{"formula": "hexagonal Os", "sg": "P63/mmc, no. 194", "xc": "HSE06+D3", "T_Debye [K]": 519, "lab value": "Debye temperature = 500 K (compiled low-temperature limit)"}